First-principles data

We ran Stillinger-Weber (force field) on wurtzite CdS (P63mc) and found that its single-crystal elastic constant C44 is 39.02 GPa, its νH is 0.222, its vL (polycrystal) is 4.915 km/s, its transverse elastic wave velocity in the polycrystal is 2.939 km/s and its Debye temperature from elastic constants is 331.9 K. Experimentally, CdS (P63mc) has a C44 of 14.9 GPa, a Poisson's ratio of 0.38 (hexagonal, polycrystal, 293 K), a longitudinal speed of sound of 4.5 km/s (single crystal, 300 K, piezoelectrically active mode), a transverse speed of sound of 1.84 km/s (wurtzite) and a Debye temperature of 219 K.
We ran GGA-PBEsol on B2 HfPt (Pm-3m, no. 221) (remark: doubtful) and found that its mean Fermi velocity ⟨vF⟩ is 6.483 10⁵ m/s.
We ran GGA-PBE on MnZn2Te3 (Cm, no. 8) (+0.8% uniaxial strain along [100]) and found that its lattice parameter a is 7.609 Å, its b lattice parameter is 13.21 Å, its unit cell dimension c is 4.402 Å, its crystal density is 5.227 g cm⁻³, its mean nearest-neighbour (NN) spacing is 2.683 Å and its minimum first-shell coordination distance d_min of Te is 2.677 Å.
We ran GGA-PBE on ScTlS2 (P63/mmc) and found that its hole effective mass (harmonic mean over directions) is 0.341 m_0.
When sodium niobate (R3m, no. 160) is calculated with PW91, the mean atomic volume is 12.7 Å³/atom. Measurements on NaNbO3 (Pbcm) find a volume of 11.88 Å³/atom (diffraction).
We ran PET-MAD-S 1.6 (machine-learned potential) on L12 TaIr3 and found that its lowest q = 0 optical phonon frequency ν_opt (minus sign if imaginary) is 134.4 cm-1.
When ordered CdTe0.25S0.75 (P-43m, no. 215) (+2.4% uniaxial strain along [111]) is calculated with GGA-PBEsol, the electron effective mass is 0.08 m_0.
We ran r²SCAN+D3(BJ) on InGa3Se3S (P3m1, no. 156) and found that its enthalpy of formation is -0.67 eV per atom.